When MoSe2 (P63/mmc) is measured, the electron mass is 0.8 m_e (monolayer).
Q: What does r2SCAN+rVV10 give for 3R-molybdenum diselenide [R3m]?
A: The mean electron mass is 0.62 electron masses.

As measured, InSe (R3m) has an electron mass of 0.138 m_e (gamma polytype, rhombohedral, in the basal plane, cyclotron mass measurement).
Task: estimate the GLLB-SC result for indium monoselenide (InSe) [R3m].
Answer: mean electron mass 0.10 electron masses

Q: What does RPBE give for Sc2InGaO6 [R3]?
A: The mean electron mass is 0.51 electron masses.

Q: What does LDA give for B2PN [Cm] (remark: doubtful)?
A: The mean electron mass is 0.43 electron masses.

Q: What does PBEsol+D3(BJ) give for ZnCd3MgTe5 [R3m]?
A: The mean electron mass is 0.09 electron masses.

Q: What does PBE+D3(BJ) give for NbTaCl8 [C2] (remark: doubtful)?
A: The mean electron mass is 2.26 electron masses.

Q: What does PBE+D3 give for a 2D sheet of Sb2OTe2 [C2/m] (2L)?
A: The mean electron mass is 1.54 electron masses.

Q: What does PBE+D3(BJ) give for a 2D sheet of antimony selenide (Sb2Se3) [Pnma] (1 ML) (remark: doubtful)?
A: The mean electron mass is 0.14 electron masses.

Q: What does PBE+D3(BJ) give for ZrHf2S4Se2 [Cm] (remark: doubtful)?
A: The mean electron mass is 0.52 electron masses.

Task: estimate the r2SCAN+rVV10 result for a 2D sheet of Al2TeSe [R3m] (3L) (remark: doubtful).
Answer: mean electron mass 0.46 electron masses

Task: estimate the GGA-PBE result for AlIn2PAs2 [Cm].
Answer: mean electron mass 0.04 electron masses

Q: What does PW91 give for CdMg4S5 [I-4m2]?
A: The mean electron mass is 0.25 electron masses.

Q: What does GGA-PBEsol give for Pb2Li6NaKO8 [P1]?
A: The mean electron mass is 0.42 electron masses.

Q: What does GGA-PBEsol give for GaInTe5 [I-4] (remark: doubtful)?
A: The mean electron mass is 0.17 electron masses.

Task: estimate the GGA-PBEsol result for AlB2P3 [I-4m2].
Answer: mean electron mass 0.34 electron masses

Task: estimate the GGA-PBE result for TiZrSrBaO6 [Pmmm].
Answer: mean electron mass 0.60 electron masses